DFT results

compound, symmetry, functional, lowest q = 0 optical phonon frequency ν_opt (minus sign if imaginary) [1/cm], average κ_L at 300 K [W m-1 K-1], κ_L perpendicular to c at 300 K [W m-1 K-1], c-axis lattice thermal conductivity at 300 K [W m-1 K-1], mean κ_lat of the monoisotopic crystal at T = 300 K [W m-1 K-1], lab value
α-GeTe, R3m, r2SCAN, 106.0, 3.365, 4.137, 1.821, 3.459, "thermal conductivity 5.9 W/(m K), thermal conductivity 1.75 W/(m K) (polycrystal, 295 K, less the electrons' part, laser flash), thermal conductivity 4.4 W/(m K)"